Simulation summary

Calculations on LiNbO3-type iron(II) titanate with SevenNet-l3i5 (machine-learned potential) yield an average volume per atom of 10.9 Å³/atom. In experiments on FeTiO3 (R-3), the volume is 10.53 Å³/atom (diffraction). Calculations on rhombohedral Ga2CS (space group R3m, No. 160) with PBE yield an average volume per atom of 16.7 Å³/atom. With PET-OMat-S (machine-learned potential), we obtain for α-zirconium (space group P63/mmc, No. 194) an average volume per atom of 23.4 Å³/atom. As measured, it has a volume of 23.28 Å³/atom (diffraction). Calculations on RhPtCuAl (space group F-43m) (at 6 GPa) with SevenNet-0 (machine-learned potential) yield an average volume per atom of 13.6 Å³/atom. With PET-OMat-S (machine-learned potential), we obtain for rhombohedral AlBiO3 (3 GPa) an average volume per atom of 11.1 Å³/atom. With PBEsol, we obtain for B-V2O5 (space group C2/c) an average volume per atom of 10.1 Å³/atom. In experiments on V2O5 (Pmmn), the volume is 12.65 Å³/atom (diffraction). With r2SCAN, we obtain for half-Heusler PtLuSb an average volume per atom of 22.8 Å³/atom. Calculations on cubic BaSnO3 (space group Pm-3m) with PET-MAD-S 1.6 (machine-learned potential) yield an average volume per atom of 14.1 Å³/atom. In the lab, it shows a volume of 13.87 Å³/atom (diffraction). With non-SCC DFTB (tight binding), we obtain for SiO2 (space group P6222) (+1.5% biaxial strain in the (0001) plane) an average volume per atom of 13.2 Å³/atom. Experimentally, unstrained SiO2 (P6222) has a volume of 13.23 Å³/atom (diffraction). Calculations on rhombohedral BaSiN2 (space group R3m, No. 160) with PET-MAD-S 1.6+D3(BJ) (machine-learned potential) yield an average volume per atom of 15.3 Å³/atom. As measured, BaSiN2 (Cmce) has a volume of 15.09 Å³/atom (150 K, diffraction). Calculations on cubic GaCsO2 (space group Fd-3m, No. 227) (5 GPa) with PBEsol yield an average volume per atom of 17.6 Å³/atom. Calculations on Cd2I3Cl (space group R-3m) with PET-OMAD-S+D3(BJ) (machine-learned potential) yield an average volume per atom of 30.7 Å³/atom. Calculations on cubic CaFCl (space group F-43m, No. 216) with PET-OMAD-S (machine-learned potential) yield an average volume per atom of 19.1 Å³/atom. In experiments on CaFCl (P4/nmm), the volume is 17.23 Å³/atom (diffraction). Calculations on Ta2NbSi6 (space group C222) (+1.5% biaxial strain in the (001) plane) with PBEsol yield an average volume per atom of 14.7 Å³/atom. With PET-OMat-S (machine-learned potential), we obtain for orthorhombic TiSnPb2O6 (space group Pmm2, No. 25) an average volume per atom of 14.8 Å³/atom. Calculations on orthorhombic FeCo (space group Cmmm, No. 65) with EAM (force field) yield an average volume per atom of 11.4 Å³/atom. In the lab, FeCo (Pm-3m) shows a volume of 11.66 Å³/atom (diffraction). Calculations on hexagonal dinickel silicide with PBEsol yield an average volume per atom of 10.7 Å³/atom. In the lab, it shows a volume of 10.22 Å³/atom (diffraction). Calculations on tetragonal Zn5Y4Gd (space group P4/mmm, No. 123) with PBE+U yield an average volume per atom of 23.1 Å³/atom. Calculations on VFePd3Ni3 (space group P-4m2) with PBEsol yield an average volume per atom of 12.4 Å³/atom. With PBEsol, we obtain for Ta2Nb3C5 (space group C2/m) an average volume per atom of 11.0 Å³/atom. Calculations on Rh (rhodium) with PBE yield an average volume per atom of 14.0 Å³/atom. When Rh (Fm-3m) is measured, the volume is 13.75 Å³/atom (diffraction). Calculations on cubic CoFeBa2O6 (space group Fm-3m, No. 225) with PET-OMat-S (machine-learned potential) yield an average volume per atom of 12.8 Å³/atom. With r2SCAN, we obtain for cubic antiperovskite Na3OCl ((001)-plane biaxial strain: -1%) an average volume per atom of 17.5 Å³/atom. In experiments on unstrained Na3OCl (Pm-3m), the volume is 18.18 Å³/atom (diffraction). Calculations on MgSc2GeO6 (space group P4/mmm) with PBEsol yield an average volume per atom of 10.2 Å³/atom.